When hexagonal lanthanum(III) oxide is calculated with DFT (LDA) (remark: doubtful), the CBM effective mass is 1.30 m0.

We ran DFT-r2SCAN on WC-type tantalum mononitride and found that its lattice parameter along the a axis is 2.936 angstrom, its c is 2.885 angstrom, its crystallographic density D_x is 15.03 g/cm^3, its mean nearest-neighbor separation is 2.226 angstrom, its shortest Ta–neighbor distance in the first coordination shell is 2.226 angstrom and its longest Ta bond length in the first coordination shell is 2.226 angstrom. Experiment gives it a = 2.934, c = 2.883 Å (powder XRD refinement). Experiment gives TaN (ε, hexagonal B35) a density of 14.3 g/cm³.

When TiAgGa2 (I-4m2) is calculated with PET-OMat-S (machine-learned potential), the C44 is 24.65 GPa, the ν (Hill average) is 0.399, the longitudinal wave velocity of the polycrystalline aggregate is 4.028 km s⁻¹, the shear sound speed (polycrystalline) is 1.653 km s⁻¹ and the θ_D from elastic constants is 217.6 K.

When alpha-molybdenum diboride (P6/mmm) is calculated with DFT-PBEsol, the C13 is 235.8 GPa, the C33 is 427.5 GPa, the C44 is 164.3 GPa, the directionally averaged bare plasma frequency is 8.375 eV, the bare in-plane plasma frequency ω_p,ab is 8.004 eV and the Drude ħω_p (c-axis component) is 9.072 eV.

When HfZn3 (Fm-3m) is calculated with DFT-r2SCAN, the ν (Hill average) is 0.365, the longitudinal wave velocity of the polycrystalline aggregate is 3.959 km s⁻¹, the shear sound speed (polycrystalline) is 1.827 km s⁻¹ and the θ_D from elastic constants is 244.7 K.

When A15 Ta3Sn is calculated with DFT-PBEsol, the density of electronic states g(E) within roughly 0.2 eV on either side of the Fermi level is 1.165 states/eV per atom.

When TaMoN (R3m) is calculated with DFT-r2SCAN, the compression modulus is 300 GPa.

When hexagonal close-packed rhenium ((0001) biaxial strain, ε_∥ = +2.4%, ε_⊥ = 0) is calculated with DFT-r2SCAN, the density of electronic states g(E) within roughly 0.2 eV on either side of the Fermi level is 0.850 states/eV per atom, the strain energy per atom is 45.55 meV atom⁻¹ and the average in-plane normal stress (+ tensile, − compressive) is 19.25 GPa.

We ran DFT-PBEsol on Zr3CN (R3m) and found that its out-of-plane (c-axis) ρλ product is 20.70 10⁻¹⁶ Ω m².

When RhCu (P3m1) is calculated with DFT-PBEsol, the mean atomic volume is 12.6 A^3/atom.

We ran DFT-PBEsol on Ni3AgIn2 (P-6m2) (remark: without LO-TO splitting) and found that its highest optical phonon frequency at Γ is 265 cm^-1.

When Nb4Al2CN (P-3m1) is calculated with RPBE, the mean atomic volume is 14.7 A^3/atom.

We ran PET-MAD-S 1.6 (machine-learned potential) on B2NP (P-4m2) and found that its lowest optical phonon frequency at Γ (imaginary shown as negative) is 432.3 cm^-1.

We ran PET-OMAD-S (machine-learned potential) on rock-salt barium sulphide and found that its mean atomic volume is 31.9 A^3/atom. Experimentally, BaS (Fm-3m) has a volume of 32.58 Å³/atom (diffraction).

When ordered Zr0.5Ti0.5N (R-3m) is calculated with PET-MAD-S 1.6 (machine-learned potential), the formation energy per atom is -1.93 eV/atom.

When rhombohedral barium titanium oxide (R3m) ((0001)-plane biaxial strain: +0.5%) is calculated with DFT-PBEsol, the strain energy per atom is 0.596 meV atom⁻¹ and the average in-plane normal stress (+ tensile, − compressive) is 1.625 GPa.